Calculated properties

Compound & Space group & lab value & Method & Volume [Å³/atom] \\
\hline
Mo4TcAs4 & I4/m & - & r²SCAN+rVV10 & 16.6 \\
Ti8ON3 & C2/m & - & DFT (r2SCAN) & 12.3 \\
W2NiPt3 & Pmmm & - & DFT (r2SCAN) & 14.5 \\
CuGa2O4 & P21/m & - & r²SCAN+U+rVV10 & 10.3 \\
CaMg3Rh7P6 & R-3m & - & DFT (r2SCAN) & 14.6 \\
4H-Au & P63/mmc & Au (Fm-3m): volume 16.88 Å³/atom (293 K, diffraction) & DFT (r2SCAN) & 17.6 \\
Sr3SiC2O4 & Pnma & - & DFT (r2SCAN) & 18.0 \\
ZrSn2O6 & P-31m & - & DFT (r2SCAN) & 12.2 \\
TlCoO2(OH)2 & Cm & - & r²SCAN+rVV10 & 9.8 \\
RbHf6N7 & P3m1 & - & DFT (r2SCAN) & 12.8 \\
Mg5InSb4 & P-3m1 & - & DFT (r2SCAN) & 27.0 \\
Sr2ZnP2 & Cmc21 & - & r²SCAN+rVV10 & 25.0 \\
PbSiC2 & R3m & - & DFT (r2SCAN) & 14.1 \\
PbSi3C4 & P-43m & - & DFT (r2SCAN) & 11.9 \\
ZnGa5HfN7 & P1 & - & DFT (r2SCAN) & 12.0 \\
NiCuC & P-3m1 & - & DFT (r2SCAN) & 9.6 \\
LiMgInTeO6 & Pna21 & - & r²SCAN+rVV10 & 11.4 \\
Sc2(CO3)3 & R-3c & - & hybrid DFT (HSE06) & 13.6 \\
ZnGaIO6 & P312 & - & r²SCAN+rVV10 & 10.1 \\
Fe4SiBi2 & I4/mcm & - & DFT (r2SCAN) & 17.0 \\
LiVMoS4 & Pmma & - & hybrid DFT (HSE06) & 16.4 \\
ordered TlGe0.5Si0.5Te2 & I-42m & - & r²SCAN+rVV10 & 31.4 \\
Mg6MoTe35O78 & P1 & - & DFT (r2SCAN) & 14.4 \\
V2OsB2 & Pmmn & - & DFT (r2SCAN) & 10.0 \\
Y2PaRu & Pnma & - & DFT (r2SCAN) & 27.2 \\
InOF & Pmmn & InOF (Fddd): volume 12.48 Å³/atom (diffraction) & rev-vdW-DF2 & 13.3 \\
RhIr3P2 & I41md & - & DFT (r2SCAN) & 14.2 \\
CuPt3O4 & Cmmm & - & DFT (r2SCAN) & 12.4 \\
Hf5Sb3 & P63/mcm & - & DFT (r2SCAN) & 21.6 \\
K5Sc6Zr12O12N12 & C2/m & - & DFT (r2SCAN) & 13.2 \\
W6PoSe5S6 & C2/m & - & r²SCAN+D4 & 20.1 \\
TlCa6La6Ga17O6S36 & P1 & - & hybrid DFT (HSE06) & 22.2 \\